Computed values

When the (11-20) facet of Cd₄MgSe₂Te₃ [No. 160] (4.5 Å film) is calculated with BEEF-vdW, the computed smallest direct gap is 2.012 eV.

When SnCs₂Cl₄Br₂ [No. 139] is calculated with HSEsol, the computed smallest direct gap is 3.422 eV.

When the (11-20) surface of K2CuIrH6 [P-3m1] (11.3 Å film) is calculated with HSE, the computed smallest direct gap is 2.858 eV.

We ran HISS+SOC on the (0001) surface of YF3 [P-3c1] (10.4 Å film) and found that its computed smallest direct gap is 10.31 eV.

When a free-standing 2D crystal of ordered GeSe₀.₅Te₀.₅ [No. 26] (1 layer) is calculated with HSE12, the computed smallest direct gap is 1.432 eV.

When the (110) facet of magnesium boron nitride (Mg₃BN₃) [No. 123] (4.4 Å film) is calculated with HSE, the computed smallest direct gap is 2.405 eV.

We ran r²SCAN on the (100) surface of Pb4SnSe5 [Immm] (8.6 Å film) and found that its computed smallest direct gap is 1.265 eV.

We ran MVS on the (100) facet of CuIrS₂ (copper iridium sulfide) [No. 10] (11.8 Å film) and found that its computed smallest direct gap is 1.221 eV.

Measurements on ScNbO4 (P2/c) find an optical gap of 4.8 eV (from a fit with excitons, not a Tauc plot, at room temperature, by diffuse reflectance, on a powder). When the (010) facet of scandium niobate (ScNbO₄) [No. 15] (10.5 Å film) is calculated with HSE (remark: doubtful: the cells may differ in a second way, such as a distortion that only some of them made, so their differences needn't come from the stated change), the computed smallest direct gap is 5.018 eV.

When the (010) facet of FrAsH [No. 12] (11.5 Å film) is calculated with HSEsol, the computed smallest direct gap is 0.644 eV.

When CuCdGaS₃ (copper cadmium gallium sulfide) [No. 8] is calculated with HSE12s, the computed smallest direct gap is 1.635 eV.

We ran sX-LDA on KSnH (potassium tin hydride) [No. 40] and found that its computed smallest direct gap is 0.509 eV and its hole effective mass (harmonic mean over directions) is 0.367 m_0.